According to LAK, ZrGeO4 (P-4m2) (remark: doubtful: it includes the strain energy of another functional's geometry) has an E_f of -2.56 eV/atom.
At the revTPSS level, Ca1 N1 Sb1 Zn2 (Pmmm, No. 47) (at 4.5 GPa) shows a computed bandgap of 0.00 eV.
At the PET-OMat-S+D3(BJ) (machine-learned potential) level, a 2D sheet of Ga2 Se1 Te1 (uniaxial strain ε_xx = +4.5%, x ∥ shortest lattice vector) (remark: without LO-TO splitting) shows a highest phonon wavenumber at q = 0 (without LO–TO splitting) of 281 cm^-1.
According to DFT-PBEsol, TiWO5 (Pmn21) (+0.5% biaxial strain in the (010) plane) has a total energy per atom referenced to zero strain of 0.671 meV/atom and an average in-plane normal stress (+ tensile, − compressive) of 1.944 GPa.
At the MACE-MPA-0 (machine-learned potential) level, LiAsZr2O6 (P4/mmm) shows an average volume per atom of 14.1 A^3/atom.
According to DFT-r2SCAN, O3 Sc1 Y1 (R3c, No. 161) has an E_f of -3.88 eV/atom.
At the vdW-DF-cx level, Al1 As1 Ga1 N1 (P6̄m2, No. 187) shows a computed bandgap of 0.00 eV.
At the DFT-PBEsol level, PtNiAl3 (P3m1) (-1% biaxial strain in the (11-20) plane) shows an average volume per atom of 14.6 A^3/atom.
At the PBEsol+D3(BJ) level, rock salt CdS (Fm3̄m, No. 225) shows a computed bandgap of 0.16 eV. In experiments on CdS (wurtzite, P63mc), the band gap is 2.42 eV (at Γ).
At the DFT-PBE level, RbAgSe (I4/mmm) shows an E_f of -0.69 eV/atom.
At the AM05 level, Al1 Ga1 In4 N10 Sc4 (Pm, No. 6) shows a computed direct band gap of 1.714 eV.
According to DFT-HSE06, a 2D sheet of I1 In1 (uniaxially strained in-plane by +1%, normal to a shortest lattice vector) has a computed bandgap of 2.74 eV.
At the DFT-r2SCAN level, Pb1 Si5 Sn2 (Cmm2, No. 35) (under biaxial strain of -2% in the (001) plane) shows an a-axis lattice constant of 8.082 Å, a b-axis length of 8.198 Å, a c of 6.029 Å, a density ρ of 4.864 g/cm^3, an average nearest-neighbour interatomic distance of 2.468 Å and a smallest first-neighbour distance of lead of 2.598 Å.
At the PBE+D3(BJ) level, Al1 Bi3 Ga2 (P3̄m1, No. 164) (remark: doubtful: the k-mesh, or the interpolation on it, may be too coarse) shows a near-Fermi-level density of states (DOS, window half-width ≈ 0.2 eV) of 0.524 states/eV per atom.
At the DFT-r2SCAN level, Cd2CoWO6 (P21/c) shows a largest on-site spin moment of 2.710 μ_B.
At the DFT-PBE level, LaY5O9 (Cm) shows a smallest first-neighbour distance of lanthanum of 2.316 Å and a maximum distance from La to its first-shell neighbors of 2.823 Å.
At the DFT (LDA) level, Li1 Pt2 Sn1 (Fm3̄m, No. 225) shows an average volume per atom of 15.2 A^3/atom.
According to DFT-PBEsol, Ba1 O6 Sr1 Ti2 (Cm, No. 8) (-1% uniaxial deformation along [010]) has a total energy per atom referenced to zero strain of 0.934 meV/atom and an applied uniaxial stress (σ > 0 for tension) of -2.384 GPa.
According to RPBE, Li2 O6 Sb1 Ta1 (R3, No. 146) (under biaxial strain of +2.4% in the (112̄0) plane) (remark: doubtful) has a direction-averaged hole mass m_h (harmonic mean) of 2.529 m_e.
At the DFT-PBE level, Li5CdAg6Sn4 (Fmm2) (-1% uniaxial strain along [001]) shows a near-Fermi-level density of states (DOS, window half-width ≈ 0.4 eV) of 0.276 states/eV per atom, a total energy per atom referenced to zero strain of 0.361 meV/atom and an applied uniaxial stress (σ > 0 for tension) of -0.567 GPa.
At the HSE06@PBE level, Nb1 O5 Ta1 (C2/m, No. 12) (at 6 GPa) shows a computed bandgap of 3.94 eV.
According to DFT-PBE, LuTl3 (Pm-3m) has a density ρ of 12.17 g/cm^3, an average nearest-neighbour interatomic distance of 3.363 Å, an a-axis lattice constant of 4.756 Å and an avg. NN distance at the Lu site (12 neighbors) of 3.363 Å. In experiments on it, a = 4.653 Å (diffraction).
At the GW (G₀W₀@PBE) level, wurtzite BP (under biaxial strain of +0.5% in the (0001) plane) shows a computed direct band gap of 3.581 eV. In experiments on BP (F-43m), the smallest direct gap is 4.25 eV (film, photo- and electroreflectance).
According to PET-MAD-S 1.6 (machine-learned potential), a 2D sheet of Pt2 Se6 Sn1 (+0.5% equibiaxial in-plane strain) has a total energy per atom referenced to zero strain of 0.559 meV/atom and a mean normal membrane stress (tension positive) of 0.434 N/m.